Computed values

With LDA+U, we obtain for MnTiBr6 (R-3, rhombohedral) a largest atomic spin magnetic moment of 4.447 μ_B.
With r²SCAN, we obtain for Co4NiVS8 (R3m, rhombohedral) (ε_biax = +2% in the (0001) plane) a largest atomic spin magnetic moment of 2.190 μ_B, a strain energy E_s of 8.788 meV per atom and a mean biaxial stress (tension positive) of 4.643 GPa.
With r²SCAN, we obtain for Mg2MnIBr5 (Cm, monoclinic) (ferromagnetic configuration) a largest atomic spin magnetic moment of 4.595 μ_B.
With r2SCANh, we obtain for CsTmS2 (R-3m, rhombohedral) (ε_biax = +2% in the (0001) plane) a largest atomic spin magnetic moment of 1.822 μ_B.
With Hartree-Fock, we obtain for TlCrIO6 (C2, monoclinic) (parallel (FM) spin order) a largest atomic spin magnetic moment of 2.173 μ_B.
Calculations on VRuFeIn (F-43m) (on the lattice of TaRuFeIn) with r2SCAN+SOC (remark: doubtful) yield a largest atomic spin magnetic moment of 2.650 μ_B and a maximum absolute m_orb over all atomic sites of 0.059 μ_B.
With HSE, we obtain for Rb2AgHoF6 (P4/mcc, tetragonal) a largest atomic spin magnetic moment of 3.927 μ_B.
With OFR2, we obtain for TaMnIr2 (P4/mmm, tetragonal) (parallel (FM) spin order) a largest atomic spin magnetic moment of 2.225 μ_B.
With PBEsol+U, we obtain for UOS (uranium(IV) oxysulfide) (P4/nmm, tetragonal) a largest atomic spin magnetic moment of 2.033 μ_B. In experiments on UOS (P4/nmm), the ordered moment is 1.9 μB (for U, 4.2 K).
Calculations on C6H6Cl6FeO9Ru2 (P-1, triclinic) (under 0.5 GPa) with rVV10 yield a largest atomic spin magnetic moment of 3.405 μ_B.
Calculations on a 2D form of NpSeO5 with PBEsol+U+D3(BJ) yield a largest atomic spin magnetic moment of 0.780 μ_B.
With r2SCAN+rVV10, we obtain for Mn3FeGe2F12 (C2) (on the lattice of Mn3FeSn2F12) a largest atomic spin magnetic moment of 4.333 μ_B.
With GGA-PBEsol, we obtain for MgMnF6 (Fm-3m, cubic) (+−+− spin arrangement) a largest atomic spin magnetic moment of 2.311 μ_B and an energy relative to the solution from a ferromagnetic initial guess of -4.200 meV per Mn atom.
Calculations on Mo2VSe2Te4 (P3m1, trigonal) with HSE yield a largest atomic spin magnetic moment of 1.386 μ_B.
With GGA-PBEsol, we obtain for NaTbSe2 (R-3m, rhombohedral) (ε_biax = +3% in the (11-20) plane) a largest atomic spin magnetic moment of 5.756 μ_B, a strain energy E_s of 10.57 meV per atom and a mean biaxial stress (tension positive) of 2.189 GPa.
Calculations on infinite-layer YNiO2 with PBEsol+U+SOC (remark: doubtful) yield a largest atomic spin magnetic moment of 0.146 μ_B.
With r²SCAN, we obtain for Cs2Li2RhO4 (Immm, orthorhombic) a largest atomic spin magnetic moment of 0.585 μ_B.
With r²SCAN, we obtain for K2H4CoS2O10 (P-1, triclinic) a largest atomic spin magnetic moment of 2.719 μ_B and a median optical transition energy of 13.27 eV.
Calculations on MnC18N5H16O4 (P-1, triclinic) with HSE yield a largest atomic spin magnetic moment of 3.429 μ_B.
With HSE, we obtain for Ca2NiO4 (I4/mmm, tetragonal) (AFM, alternating (001) planes) (remark: doubtful: the run may have ended in a false, metastable or unconverged electronic or spin state) a largest atomic spin magnetic moment of 0.179 μ_B.
Calculations on FeI3 (iron triiodide) (R-3, rhombohedral) with r2SCAN+rVV10 yield a largest atomic spin magnetic moment of 3.855 μ_B.
With HSE, we obtain for BaGdO6I (P312, trigonal) a largest atomic spin magnetic moment of 6.839 μ_B.
Calculations on V2Pt2Se5Te3 (P3m1) (on the lattice of Ta2Pt2Se5Te3) with rVV10+SOC yield a largest atomic spin magnetic moment of 1.489 μ_B and a maximum absolute m_orb over all atomic sites of 0.052 μ_B.
Calculations on BaEr2NiO5 (Immm, orthorhombic) with HSEsol yield a largest atomic spin magnetic moment of 2.973 μ_B. Measurements on it find an ordered moment of 7.9 μB (for Er, 4 K, neutron powder diffraction).
With WC, we obtain for RbFeF6 (R-3m, rhombohedral) (120° magnetic spiral) a largest atomic spin magnetic moment of 2.347 μ_B and an energy relative to the FM-initialized state of -1.704 meV per Fe atom.
Calculations on Sr2CaRuO6 (I4/m, tetragonal) (ε_biax = -2.4% in the (001) plane) with HSE12s yield a largest atomic spin magnetic moment of 1.224 μ_B, a strain energy E_s of 12.09 meV per atom and a mean biaxial stress (tension positive) of -6.306 GPa.
With DFT-LDA, we obtain for PuGa3 (Pm-3m, cubic) (remark: doubtful: the result may have an error that comes from the set-up or the analysis) a largest atomic spin magnetic moment of 4.736 μ_B.
Calculations on Sc3TiO (Pm-3m, cubic) with SCAN (remark: not the ground state; doubtful: differences from other cells or methods may come from unequal k-meshes, smearings or other settings) yield a largest atomic spin magnetic moment of 1.424 μ_B.
Calculations on VTe (vanadium monotelluride) (Cmcm, orthorhombic) with HSE yield a largest atomic spin magnetic moment of 2.435 μ_B.
With HSE12, we obtain for UCu2Si2 (I4/mmm, tetragonal) a largest atomic spin magnetic moment of 2.536 μ_B. In the lab, it shows an ordered moment of 2 μB (for U, neutron powder diffraction).
With PBE+U, we obtain for Sr4CoVO8 (Pmmn, orthorhombic) a largest atomic spin magnetic moment of 2.230 μ_B.
Calculations on Cr4AgHgSe8 (F-43m) (spins parallel) with GGA-PBEsol yield a largest atomic spin magnetic moment of 2.707 μ_B, a DOS within ~0.4 eV of E_F of 0.317 states/eV per atom and a near-E_F spin polarization of 72.26 %.